At the DFT-PBEsol level, RbGdTe4 (space group P4/nbm) shows a largest spin moment on one atom of 6.961 μB.
At the DFT-r2SCAN level, SrCaHf2Sb4 (space group P2/m) shows a density of 6.936 g/cm³, a mean distance to the nearest neighbour of 3.002 Å, a mean distance from Ca to its 6 nearest neighbours of 3.216 Å and a mean distance from Sr to its 6 nearest neighbours of 3.248 Å.
At the DFT-PBEsol level, Ni5Co2Cu4 (space group Cm) shows a density of 9.375 g/cm³, a mean distance to the nearest neighbour of 2.433 Å, a lattice constant a of 12.63 Å, a lattice constant b of 3.498 Å, a lattice constant c of 5.526 Å and a β of the conventional cell of 105.1 °.
According to r2SCAN+D3(BJ), neutral Cl on the Br site in WCl3Br (space group Immm) (supercell size: 30 atoms, reference: pure elements) has a formation energy of -0.31 eV.
According to optB88-vdW, Au3Ag2Zn2(001) surface (space group C2/m) (18.9 Å thin film) has a density of states within about 0.2 eV of the Fermi level of 0.296 states/eV per atom.
According to mBEEF, an isolated sheet of CaBi2O4 (space group R-3m) (number of layers: 1) has an ionization energy of 4.85 eV.
According to DFT-r2SCAN, Hf substituting for Zr (8-fold site) in Zr5Ga3 (space group P63/mcm) (on 1 of 20 sublattice sites) has a lattice constant a of 8.088 Å, a lattice constant c of 5.751 Å, a mean distance from the doped site to its 8 nearest neighbours of 2.869 Å and a change in volume per atom of -0.178 %.
According to N12, B substituting for S in Co2AgS4 (space group I41/amd) (1 in 16) has a density of states within about 0.4 eV of the Fermi level of 0.453 states/eV per atom.
At the DFT-HSE06 level, F substituting for N (next to 6 Hf) in Hf3ZrN2 (space group P-3m1) (1 in 12) shows a density of states within about 0.4 eV of the Fermi level of 0.456 states/eV per atom.
According to DFT-HSE06, La3IrO7 (space group Cmcm) (remark: doubtful) has a calculated band gap of 0.96 eV.
At the HISS+SOC level, PbVAsO6(11-20) surface (space group P312) (7.5 Å thin film) shows an electron affinity of 4.57 eV.
According to DD-RSH-CAM, S substituting for Te in ZnTe (space group F-43m) (6.25% S) has a calculated widest gap near the Fermi level of 2.396 eV and a calculated gap between filled and empty levels of 2.396 eV. Experiment gives undoped ZnTe (F-43m) a band gap of 2.26 eV.
According to r2SCAN+D4, In5N2P3(010) surface (space group Cm) (5.8 Å thin film) has an ionization energy of 5.32 eV.
According to DFT-r2SCAN, HgZnTe2(100) surface (space group Pna21) (7.7 Å thin film) has an ionization energy of 5.32 eV.
According to DFT (LDA), Sc8CN3 (space group R-3m) has a density of states within about 0.4 eV of the Fermi level of 0.734 states/eV per atom.
According to vdW-DF-C09, La2CuIn7 (space group P4mm) has a density of states within about 0.4 eV of the Fermi level of 0.424 states/eV per atom.
According to DFT-r2SCAN, Fr2Ni3S4(110) surface (space group Fmmm) (7.6 Å thin film) has a largest spin moment on one atom of 0.674 μB.
According to DFT-PBEsol, Ba2Pb2HfZr3O12 (space group P-4m2) has a volume of 14.4 Å³ per atom.
According to DFT (LDA), a (100) film of WCo2Ni (about 9 Å thick ({110} on the underlying tetragonal axes)) has a density of states within about 0.2 eV of the Fermi level of 1.417 states/eV per atom.
According to r2SCAN+SOC, cubic ZrN has a formation energy of -1.94 eV per atom. In the lab, it shows a formation enthalpy of -372 kJ/mol, or -1.928 eV/atom (298 K).
At the DFT-PBEsol level, Zn substituting for Pb in rock salt PbTe (space group Fm-3m) (on 1 of 16 sublattice sites) shows a substitution energy of 0.73 eV.
According to DFT-PBEsol, Mg5Zn4(100) surface (space group I4/mmm) (4.4 Å thin film) has a calculated band gap of 0.00 eV.
At the r2SCAN+SOC level, CaIn3 (space group P63/mmc) shows a density of states within about 0.4 eV of the Fermi level of 0.481 states/eV per atom.
According to OFR2, a neutral vacancy on the Pd sublattice in TiPdNi4 (space group F-43m) (supercell size: 24 atoms, reference: pure elements) (remark: doubtful: it includes the strain energy of another functional's geometry) has a formation energy of 2.42 eV.